First-principles data

MACE-MPA-0 (machine-learned potential) gives FeMoPt₂ in No. 47 a bulk modulus of 253 GPa.
r²SCAN gives Ag8SnSe6 in Pmn21 a theoretical band gap of 0.37 eV. Experimentally, it has a band gap of 0.8 eV (powder, optical absorption).